First-principles data

Task: estimate the r2SCAN meta-GGA result for Sc<sub>3</sub>Ir<sub>5</sub>B<sub>2</sub> (P4/mbm, #127).
Answer: elastic tensor component C<sub>11</sub> 370 GPa, elastic tensor component C<sub>12</sub> 142 GPa, elastic tensor component C<sub>13</sub> 158 GPa, elastic tensor component C<sub>33</sub> 367 GPa, elastic tensor component C<sub>44</sub> 128 GPa and elastic tensor component C<sub>66</sub> 124 GPa

Task: estimate the r2SCAN+U result for DyNiSO7H3 (Pnma, no. 62).
Answer: hole effective mass along the b axis 4.4 m₀, hole mass parallel to the c-axis 29 m₀ and hole eff. mass (a direction) 30 m₀

Task: estimate the r2SCAN+U result for Sr<sub>2</sub>CoNpO<sub>6</sub> (P2<sub>1</sub>/c, #14).
Answer: CBM effective mass 9.90 m₀

Q: What does r2SCAN meta-GGA give for La<sub>2</sub>RhCu (Amm2, #38)?
A: The imaginary dielectric function ε<sub>2</sub> (interband only) at 0.5 eV is 68, the imaginary dielectric function ε<sub>2</sub> (interband only) at 0.75 eV is 44, the imaginary dielectric function ε<sub>2</sub> (interband only) at 1 eV is 23, the imaginary dielectric function ε<sub>2</sub> (interband only) at 1.25 eV is 16, the imaginary dielectric function ε<sub>2</sub> (interband only) at 1.5 eV is 20 and the imaginary dielectric function ε<sub>2</sub> (interband only) at 2 eV is 19.

Task: estimate the HSE06 hybrid DFT result for Ag<sub>2</sub>Sc<sub>2</sub>PaS<sub>6</sub> (C2/m, #12).
Answer: computed electronic band gap 1.60 eV

Task: estimate the HSE06 hybrid DFT result for Ag<sub>2</sub>Bi<sub>2</sub>Al<sub>2</sub>S<sub>3</sub>Cl<sub>8</sub> (P-62c, #190).
Answer: computed electronic band gap 2.82 eV
In experiments on it, the band gap is 2.2 eV (powder, diffuse reflectance).

Q: What does r2SCAN meta-GGA give for MnIrAl<sub>2</sub> (I4/mmm, #139)?
A: The electronic DOS at the Fermi energy is 0.32 per eV per atom.

Q: What does r2SCAN+rVV10 give for Li<sub>3</sub>Ba<sub>2</sub>HgSb<sub>4</sub> (P-4m2, #115)?
A: The unscreened free-carrier plasma energy ħω_p is 4.33 eV, the smallest eigenvalue of the unscreened plasma frequency tensor is 0.24 eV, the position of the lowest plasmon resonance is 11.46 eV, the solar absorptance of an opaque sample is 54 %, the daylight transmission at 10 nm thickness is 42 % and the hyperbolic window width is 1.00 eV.